{"compound": "AlInRhZr7", "space_group": "P4/mmm", "method": "r2SCAN", "E_f [eV per atom]": -0.39}
{"compound": "scandium carbodiimide (Sc2(CN2)3)", "space_group": "R-3c", "method": "r2SCAN", "E_f [eV per atom]": -0.87}
{"compound": "CuAu-I ordered GaInAs2", "method": "r2SCAN+rVV10", "E_f [eV per atom]": -0.38}
{"compound": "V2FeMgO8", "space_group": "P-1", "method": "r2SCAN+U", "E_f [eV per atom]": -2.19}
{"compound": "Sc2Te", "space_group": "P4/nmm", "method": "r2SCAN", "E_f [eV per atom]": -0.89}
{"compound": "Ti4O4N", "space_group": "I4/m", "method": "r2SCAN", "E_f [eV per atom]": -2.76}
{"compound": "CrB-type CaSi", "space_group": "Cmcm", "method": "r2SCAN", "E_f [eV per atom]": -0.61, "measured": "formation enthalpy -99.2 kJ/mol (give or take 0.023, at 298 K, from vapour pressures by Knudsen effusion)"}
{"compound": "Cd7Zn2(OH)Se2S6Cl", "space_group": "P21/m", "method": "HSE06+D3", "E_f [eV per atom]": -0.84}
{"compound": "TlSr2TaO6", "space_group": "P21/c", "method": "r2SCAN", "E_f [eV per atom]": -2.68}
{"compound": "GaTlO2", "space_group": "R32", "method": "r2SCAN", "E_f [eV per atom]": -1.57}
{"compound": "MgGaAlO4", "space_group": "Imma", "method": "r2SCAN", "E_f [eV per atom]": -2.81}
{"compound": "NiPtP4", "space_group": "P21/c", "method": "r2SCAN", "E_f [eV per atom]": -0.59}
{"compound": "Al7Te10", "space_group": "R32", "system": "non-spin-polarized", "method": "r2SCAN+rVV10", "E_f [eV per atom]": -0.52}
{"compound": "MgAuAl", "space_group": "F-43m", "method": "r2SCAN", "E_f [eV per atom]": -0.46}
{"compound": "Be4Mg2La3P3N12", "space_group": "C2", "method": "HSE06", "E_f [eV per atom]": -1.12}
{"compound": "OsRe3ScHo", "space_group": "R3m", "method": "r2SCAN", "E_f [eV per atom]": -0.31}
{"compound": "BeSi2B2", "space_group": "P63mc", "method": "r2SCAN", "E_f [eV per atom]": -0.01}
{"compound": "SrCaTiO4", "space_group": "P4/nmm", "method": "r2SCAN", "E_f [eV per atom]": -3.34}
{"compound": "HfSc2NiO6", "space_group": "R3", "method": "r2SCAN+U", "E_f [eV per atom]": -3.33}
{"compound": "Pd2AuIn", "space_group": "I4/mmm", "method": "r2SCAN", "E_f [eV per atom]": -0.47}
{"compound": "CeLaO2", "space_group": "R-3m", "method": "r2SCAN", "E_f [eV per atom]": -3.07}
{"compound": "Cd6La3Ca3NaAs6Se5", "space_group": "P3m1", "method": "r2SCAN", "E_f [eV per atom]": -1.27}
{"compound": "GaSb2SeS3Cl", "space_group": "P21/m", "method": "r2SCAN+rVV10", "E_f [eV per atom]": -0.56}
{"compound": "Ru4YCs3Si2P2", "space_group": "P4/mmm", "method": "r2SCAN+rVV10", "E_f [eV per atom]": -0.72}
{"compound": "GaCa2SbO6", "space_group": "P21/c", "method": "r2SCAN+rVV10", "E_f [eV per atom]": -2.56}
{"compound": "InSc2Au2AgO6", "space_group": "C2/m", "method": "HSEsol", "E_f [eV per atom]": -1.96}
{"compound": "Cd15SnGe8Si8P32", "space_group": "P-4", "method": "r2SCANh", "E_f [eV per atom]": -0.21}
{"compound": "Cu2ZnSiTe4", "space_group": "I-4", "method": "r2SCAN+rVV10", "E_f [eV per atom]": -0.21}
{"compound": "Ti3SnO8", "space_group": "Cmmm", "method": "r2SCAN+U", "E_f [eV per atom]": -2.94}
{"compound": "Ti4Ga2N3", "space_group": "P-3m1", "method": "r2SCAN", "E_f [eV per atom]": -1.40}
{"compound": "HfLiNaN2", "space_group": "P3m1", "method": "r2SCAN", "E_f [eV per atom]": -1.12}
{"compound": "Zn3Ir2Ni8Sr6NaSi2", "space_group": "P-3m1", "method": "r2SCAN+rVV10", "E_f [eV per atom]": -0.27}